Simulation summary

| Compound | Symmetry | Theory | Result | lab value |
|---|---|---|---|---|
| hexagonal titanium telluride TiTe | P6_3/mmc | r2SCAN | cell volume per atom 23.2 Å^3/atom | volume 20.34 Å³/atom (diffraction) |
| rhombohedral Sr2GaN2I | R-3m | r2SCAN+rVV10 | mass density 4.38 g/cm^3; energy relative to the most stable decomposition products 93 meV/atom; energy of cohesion 4.04 eV atom⁻¹ | - |